First-principles data

Formula; Symmetry; Case; Theory; Remark; Result; measured
Pt₄Pd₃Ti; #139; -; r²SCAN; -; net magnetic moment 0.00 μB/atom; -
Ga₂InLa₂; #65; -; r²SCAN; -; "density 6.66 g/cm³; energy above competing phases 23 meV/atom; cohesive energy 3.92 eV/atom; states at Fermi level 0.52 per eV per atom"; -
NbCsSBr₄; #5; -; r2SCAN+rVV10; -; net magnetic moment 0.00 μB/atom; -
AlHo₄S₂; #63; -; r2SCAN+rVV10; -; "density 7.54 g/cm³; energy above competing phases 13 meV/atom; states at Fermi level 0.58 per eV per atom"; -
VTiLiO₄; #95; -; r2SCAN+U; -; bulk modulus 130 GPa; -
WMg₂O₅; #15; -; r²SCAN; -; volume 11.0 Å³/atom; -
Rh₃Cr₂; #63; double counting: fixed, bands: pbesol, kelvin: 300; PBEsol+DMFT at 300 K with a fixed double counting, paramagnetic; -; "paramagnet's gap by DMFT 0.0 eV; mass enhancement by DMFT 1.91; electronic heat capacity coefficient γ by DMFT, per formula unit 24.8 mJ/(mol K²); paramagnet's largest lasting local moment along one axis by DMFT 0.75 μB; largest instantaneous local moment along one axis by DMFT 2.46 μB"; -
CuAlSeS; I212121; -; r²SCAN; -; bulk modulus 80 GPa; -
orthorhombic silicon phosphide; #36; -; HSE06; -; computed least direct gap 1.99 eV; band gap = 1.71 eV
Ti₃ZrN₄; #166; -; r²SCAN; -; formation energy -1.90 eV/atom; -
VY₆O₁₂; #148; -; r²SCAN; -; net magnetic moment 0.05 μB/atom; -
YNbGe; P4/nmm; -; revTPSS; the magnetic order is undecided; "largest atomic moment 0.18 μB; magnetisation 0.10 T; size of the spin polarisation at Fermi level 11 %; lead of parallel spins over the best other order 4 meV per magnetic atom"; -